DFT results

ReO3 (rhenium trioxide) [P6/mmm], (10-10) facet, film thickness 12.3 Å
functional: DFT-r2SCAN
theoretical E_g: 0.00 eV
lab value: bulk ReO3 (phase not stated): band gap 0 eV (metallic, no gap)

Zn2Cs2STe2 (110) surface [C2/m], film thickness 8.2 Å
functional: DFT-HSE06
surface energy: 0.16 J/m²

ordered Cd0.2Hg0.8Te [Imm2]
functional: Stillinger-Weber (force field)
remark: without LO-TO splitting
top zone-centre optical mode: 192 cm^-1
lab value: Cd0.2Hg0.8Te (alloy, F-43m): highest zone-centre phonon 151.5 cm⁻¹ (film, 300 K, far-infrared reflectivity)

Sc6SbSe5 [C2/m]
functional: DFT-PBEsol
lowest ω_opt(Γ) (< 0 if imaginary): 73.22 cm^-1

PtTa5 (110) surface [C2/m], film thickness 6.3 Å
functional: DFT-r2SCAN
mean nearest-neighbour distance: 2.652 Å
film thickness measured between the outermost atomic centers: 4.876 Å
shortest nearest-neighbor distance: 2.603 Å

Bi2La7SbN2 [I4/mmm], Fe_Bi, 1 of 4 replaced
functional: DFT-r2SCAN
electronic DOS in a window of about ±0.4 eV centered on the Fermi energy: 0.730 states/eV per atom
spin polarization near E_F: -4.44 %
total spin moment m_s of the cell: 2.881 Bohr magnetons
max. atomic spin moment m_s: 3.162 Bohr magnetons

Fe6V7 (10-11) surface [R-3m], film thickness 11.9 Å
functional: PET-OMat-S (machine-learned potential)
surface energy: 2.68 J/m²

W2B2C [Imm2]
functional: PET-MAD-S 1.6 (machine-learned potential)
formation enthalpy: 0.27 eV atom⁻¹

TlScFr2Br6 [Fm-3m], I_Br, 1 of 24 replaced
functional: DFT-PBEsol
substitution energy E_sub: 0.57 eV

Mn2W [P63/mmc], Co_Mn (site 1 of 2), 12.5% Co substitution
functional: DFT-r2SCAN
electronic DOS in a window of about ±0.4 eV centered on the Fermi energy: 1.041 states/eV per atom

Li2S (lithium sulfide) [P63/mmc], (11-20) facet, film thickness 9.7 Å
functional: DFT-r2SCAN
surface energy: 0.53 J/m²

Hf2GaN [R3m], (11-20) surface, 7.9 Å film
functional: r²SCAN+D3(BJ)-ATM
electronic DOS in a window of about ±0.2 eV centered on the Fermi energy: 0.560 states/eV per atom